Calculated properties

r2SCAN+D3(BJ) run on C10H6Se2 (space group P-1) finished: V/N = 12 Å³ per atom; vs lab value: volume = 12.25 Å³/atom (298 K, diffraction)
rigid-ion Morse (force field) run on thortveitite-type Sc2Ge2O7 (space group C2/m, #12), at 9 GPa finished: V/N = 12 Å³ per atom